Calculated properties

SrAlSn in P-6m2, on the lattice of SrAlGe by DFT-PBEsol -> density of electronic states g(E) within roughly 0.2 eV on either side of the Fermi level 0.387 states/eV per atom, average Fermi velocity 6.197 10⁵ m/s
beta-GaS in P6₃/mmc by DFT (r2SCAN) -> calculated band gap Eg 1.8 eV [measured: band gap = 2.5 eV]
CsGeBrI₂ in P4/mmm, on the lattice of CsGeClI2 by PET-MAD-S 1.6 (machine-learned potential) -> Hill shear modulus 13.71 GPa, Young's modulus (Voigt–Reuss–Hill average) 34.91 GPa, elastic modulus C11 47.64 GPa, elastic modulus C12 6.33 GPa, elastic modulus C13 13.74 GPa, elastic modulus C33 76.29 GPa
fluorite CdF₂ in Fm-3m, on the lattice of CaF2 by DFT (r2SCAN) -> calculated lowest direct band-gap energy E_dir 4.241 eV [measured: unstrained CdF2 (Fm-3m): smallest direct gap = 8.4 eV]
SmPd₂Al₂ in I4/mmm by DFT-PBEsol -> density of electronic states g(E) within roughly 0.2 eV on either side of the Fermi level 2.414 states/eV per atom, spin polarization near the Fermi level 72.51 %, maximum atom-resolved spin moment 5.599 Bohr magnetons
MnCoPd3Ni3 in P-4m2, +2% uniaxial strain along [001], other dimensions held by SevenNet-l3i5 (machine-learned potential) -> strain energy Es 3.739 meV atom⁻¹, tension-positive uniaxial stress 4.541 GPa
rock-salt TiC in Fm-3m, +0.75% biaxial strain in the (001) plane by PET-OMat-S (machine-learned potential) (remark: without LO-TO splitting) -> highest Γ-point phonon frequency 473 1/cm
Ga₃Al₂N₂Sb₃ in Imm2 by DFT-PBEsol -> atomic volume 20 Å3/atom
MnFeCr₄S₈ in F-43m, -2% uniaxial strain along [110] by DFT-PBEsol (remark: not the ground state; doubtful: the average over energy may be far from the value at the Fermi level itself, and can even change the other way) -> density of electronic states g(E) within roughly 0.4 eV on either side of the Fermi level 0.527 states/eV per atom, spin polarization near the Fermi level -21.48 %
NaNbSe₂ in P6₃/mmc, +2.4% biaxial strain in the (0001) plane by DFT (r2SCAN) -> calculated band gap Eg 0.7 eV
Nb₄N in Pm-3m by DFT-PBEsol -> atomic volume 15 Å3/atom
NaLiTaNbO6 in R3, +0.75% biaxial strain in the (0001) plane by DFT-PBEsol -> hole effective mass (harmonic mean over directions) 2.401 m₀, strain energy Es 0.645 meV atom⁻¹, average of the two in-plane principal stresses (tension taken as positive) 1.559 GPa
Zn₃As₂S₂Cl₈ in C2/m by DFT-PBEsol -> atomic volume 27 Å3/atom
CoAgCu in P3m1 by AM05 -> density of electronic states g(E) within roughly 0.4 eV on either side of the Fermi level 0.869 states/eV per atom, maximum atom-resolved spin moment 1.618 Bohr magnetons
Cd₃SeTe₂ in Imm2, at 2 GPa by DFT-PBEsol -> unit-cell parameter a 4.430 Å, lattice constant b 13.28 Å, c 6.232 Å, mass density 6.083 g cm⁻³, mean NN distance 2.655 Å, minimum distance from Se to its nearest neighbors 2.599 Å
Zn₆Bi₃As in R-3m by DFT (LDA) -> calculated band gap Eg 0.0 eV
zinc-blende GaAs in F-43m, +1% biaxial strain in the (110) plane by bond-order (force field) -> atomic volume 23 Å3/atom [measured: unstrained GaAs (F-43m): volume = 22.59 Å³/atom (diffraction)]
ordered In₀.₅Al₀.₅Te in R-3m, +1.2% uniaxial strain along [11-20] by DFT-PBEsol -> density of electronic states g(E) within roughly 0.2 eV on either side of the Fermi level 0.257 states/eV per atom, average Fermi velocity 6.907 10⁵ m/s, strain energy Es 0.556 meV atom⁻¹, tension-positive uniaxial stress 0.517 GPa
Sn₃GeSi₂N₈ in Imm2, -2.4% biaxial strain in the (010) plane by DFT-PBEsol -> atomic volume 11 Å3/atom
TiWAl6 in P4/mmm by EAM (force field) (remark: doubtful: it relaxed to a cell whose proportions differ from the given one's by over 8%) -> Hill shear modulus 25.19 GPa, Young's modulus (Voigt–Reuss–Hill average) 68.61 GPa, elastic modulus C11 107.7 GPa, elastic modulus C12 75.26 GPa, elastic modulus C13 69.79 GPa, elastic modulus C33 100.4 GPa
BaSrHfTiO6 in Cm by DFT (r2SCAN) -> calculated band gap Eg 2.9 eV
Y3TlZnP4 in P-43m, +1.6% biaxial strain in the (001) plane, other dimensions held by DFT-PBE -> calculated band gap Eg 1.1 eV
Pd5Ge2Si3 in C2/m, at 4 GPa by DFT-PBEsol -> unit-cell parameter a 12.79 Å, lattice constant b 3.848 Å, c 6.671 Å, mass density 8.424 g cm⁻³, mean NN distance 2.417 Å, minimum distance from Pd to its nearest neighbors 2.347 Å
PtAl₄ in Ccce by MS2 -> density of electronic states g(E) within roughly 0.2 eV on either side of the Fermi level 0.312 states/eV per atom